crystal & space group & system & experimental value & functional & result \\
\hline
V$_{5}$Si$_{2}$N$_{8}$ & P$\bar{6}$m2, no. 187 & - & - & r²SCAN & volumetric mass density 4.91 g/cm³; energy above the convex hull of competing phases 77 meV/atom; cohesion energy 5.96 eV/atom; total density of states (TDOS) at E$_{F}$ 0.32 per eV per atom \\
Lu$_{2}$NiB$_{3}$C$_{3}$Bi & R3, no. 146 & - & - & r²SCAN & ΔH$_{f}$ -0.36 eV/atom \\
Ti$_{4}$O$_{3}$NF$_{4}$ & P4/mmm, no. 123 & - & - & r²SCAN & total magnetic moment per atom 0.00 μ_B/atom \\
ordered Mg$_{0.25}$Hg$_{0.25}$Cd$_{0.5}$S & I$\bar{4}$2m, no. 121 & (110) surface & - & r²SCAN & surface energy 0.46 J/m^2 \\
YInTe2 & R-3m & - & - & r²SCAN & total magnetic moment per atom 0.00 μ_B/atom \\
LiW$_{3}$O$_{5}$N & Cmc2$_{1}$, no. 36 & temperature: 300 & - & r2SCAN+U & phonon thermal conductivity in the c direction at 300 K from the BTE with r2SCAN+U force constants 0.37 W/mK; gain in phonon thermal conductivity at 300 K with a single isotope per element (r2SCAN with a Hubbard U) 0.8 % \\
tetragonal DyCo2B2 & No. 139 & (103) slab, spin polarization neglected & - & r²SCAN & surface energy 2.25 J/m^2 \\
Ca$_{2}$CdSb$_{2}$ & Cmc2$_{1}$, no. 36 & temperature: 300 & - & r2SCAN+rVV10 & largest eigenvalue of κ$_{lat}$ (r2SCAN, phonon BTE, T = 300 K) 1.00 W/mK; isotopically pure average lattice thermal conductivity at 300 K (r2SCAN, BTE) 0.73 W/mK; four-phonon scattering rate of heat-carrying phonons normalized to their total rate at 300 K (Boltzmann equation, r2SCAN functional) 24.9 %; phonon mean free path at which the normalized cumulative κ$_{L}$ reaches 0.5 (BTE with r2SCAN, T = 300 K) 14.8 nm; κ$_{ph}$,a (300 K, r2SCAN BTE) 1.00 W/mK; b-axis lattice thermal conductivity at 300 K from the Boltzmann transport equation with r2SCAN 0.57 W/mK \\
AgGaTe$_{2}$ (silver gallium telluride) & I$\bar{4}$2d, no. 122 & - & size of the birefringence = 0.017 (at 15000 nm), refractive index = 3 (infrared refractive index) & r2SCAN+rVV10 with independent particles and HSE06's gap, at long wavelengths & IPA birefringence Δn(0) in the static limit 0.004; long-wavelength refractive index (IPA) 3.04 \\
Cs2TlAs7 & P212121 & (102) surface & - & r2SCAN+rVV10 & surface energy 0.22 J/m^2 \\
PtBe4Al & P-6m2 & (11-20) surface & - & r²SCAN & surface energy 1.71 J/m^2 \\
Ti$_{2}$FeNiAs$_{2}$ & I$\bar{4}$2d, no. 122 & - & - & r²SCAN & total magnetic moment per atom 0.00 μ_B/atom \\
LaCoN$_{2}$ & I$\bar{4}$2d, no. 122 & - & - & r²SCAN & shear elastic modulus 44 GPa; Young's modulus 121 GPa \\
Li2MgGa & P4/nmm & (201) surface & - & r²SCAN & surface energy 0.83 J/m^2 \\
Hg$_{3}$MoO$_{4}$ & C2/c, no. 15 & - & - & r2SCAN+rVV10 & wavenumber of the lowest optical phonon at the Γ point 36 cm-1; maximum phonon frequency ω$_{max}$ at Γ (with NAC) 888 cm-1 \\
O'3-NaNiO2 & C2/m & temperature: 300 & - & r2SCAN+U & r2SCAN+U BTE 4ph share of heat-carrying phonon scattering at T = 300 K 8.1 %; MFP above which phonons contribute half of κ$_{L}$ at 300 K from the Boltzmann transport equation with r²SCAN+U 18.6 nm \\